We ran DFT-PBEsol on LiO (Immm) and found that its theoretical energy gap is 1.79 eV. Measurements on LiO (P63/mmc) find an optical gap of 3.0 eV (powder, 295 K, UV/Vis diffuse reflectance).